First-principles data

monoclinic K2BiSbS2Te2 (P2_1/m), 2 + 2 superlattice; MACE-MPA-0 (machine-learned potential); formation energy: -0.67 eV/atom
orthorhombic MoWPt4Co2 (Amm2), 1 + 1 superlattice; optB88-vdW; density of states within about 0.4 eV of the Fermi level: 0.984 states/eV per atom; spin polarisation near the Fermi level: -11.85 %; largest spin moment on one atom: 0.418 μB
cubic Ti6AgAu (Pm-3), 1 + 1 superlattice; BEEF-vdW; formation energy: -0.11 eV/atom
tetragonal UPS (P4/nmm); HSE06; calculated band gap: 0.00 eV [experiment: band gap 0 eV (metallic, no gap)]
Fe2CoAl2Ga2 (Cmm2), 2 + 2 superlattice; r2SCAN; density: 6.743 g/cm³; mean distance to the nearest neighbour: 2.431 Å; lattice constant a: 5.682 Å; lattice constant b: 7.936 Å; lattice constant c: 7.953 Å; mean distance from Al to its 6 nearest neighbours: 2.447 Å
tetragonal CaYS2 (P4/mmm); PBEsol; volume: 21.0 Å³/atom
tetragonal AuAlZn (P4/nmm), 1 + 1 superlattice; PBEsol; volume: 18.0 Å³/atom
TaSeS (R-3m), 2 + 2 superlattice; rev-vdW-DF2; volume: 20.9 Å³/atom
triclinic ScGaInAlN4 (P1), 2 + 2 superlattice; r2SCAN; median energy of the optical transitions: 6.827 eV
Mn2FeIr2CoAl2 (P-4m2); PBEsol; formation energy: -0.40 eV/atom
cubic Rb2ZrI6 (Fm-3m); r2SCAN; volume: 44.3 Å³/atom
orthorhombic Y2PtAl (Amm2); HSE06; density of states within about 0.4 eV of the Fermi level: 0.712 states/eV per atom